## tetragonal perovskite barium titanium oxide
GGA-PBE results
cell volume per atom: 13 Å³/atom
experiment: volume = 12.86 Å³/atom (diffraction)

## AlCo2Ta (space group P4/mmm)
GGA-PBEsol results
density of electronic states g(E) within roughly 0.2 eV on either side of the Fermi level: 0.720 states/eV per atom
Fermi velocity averaged over the Fermi surface: 3.743 10⁵ m/s
VRH shear modulus G: 98.33 GPa
E_Hill: 256.3 GPa
stiffness matrix element C11: 331.6 GPa
stiffness matrix element C12: 156.9 GPa

## BiCr3Ag2O8 (space group R-3m)
r²SCAN results
total magnetic moment per atom: 0.5 μB/atom

## indium gallium zinc oxide (InGaZnO4) (space group R3m), uniaxial [11-20] strain of +1%
AM05 results
remark: doubtful
orientationally averaged effective hole mass (harmonic average): 1.039 mₑ

## NiPtZr2Si4 (space group Pm), (001)-plane biaxial strain: -2%
r²SCAN results
density of electronic states g(E) within roughly 0.2 eV on either side of the Fermi level: 0.242 states/eV per atom

## TiTaNb2N4 (space group P4/mmm), at 6 GPa
PW91 results
density of electronic states g(E) within roughly 0.2 eV on either side of the Fermi level: 0.440 states/eV per atom

## Zr2GeSiO8 (space group R3m)
GGA-PBE results
cell volume per atom: 25 Å³/atom

## ordered Sn0.875Si0.125 (space group Cm), (001)-plane biaxial strain: +0.75%
GGA-PBEsol results
cell volume per atom: 33 Å³/atom

## ZrTiN2 (space group C2/m)
r²SCAN results
density of electronic states g(E) within roughly 0.4 eV on either side of the Fermi level: 0.383 states/eV per atom

## Co3Fe4Mn (space group Pm)
MEAM (force field) results
lowest optical-branch frequency at the BZ center (negative for an imaginary mode): 63.68 cm-1

## NiFeMn (space group Imm2)
MEAM (force field) results
lowest optical-branch frequency at the BZ center (negative for an imaginary mode): 147.4 cm-1

## Sn3CdO4 (space group P4mm)
rev-vdW-DF2 results
density: 6.127 g/cm³
average nearest-neighbour interatomic distance: 2.230 Å
lattice parameter a: 3.920 Å
length of lattice vector c: 9.394 Å
Cd-site bond length averaged over the 4 nearest neighbours: 2.206 Å